Computed values

| Compound | Space group | Functional | Average volume per atom [Å3/atom] | experimental value |
|---|---|---|---|---|
| AgNS2 | Imm2 | PBE+D3(BJ) | 17.6 | - |
| 2H-WSe2 | - | rev-vdW-DF2 | 20.6 | volume = 20.26 Å³/atom (diffraction) |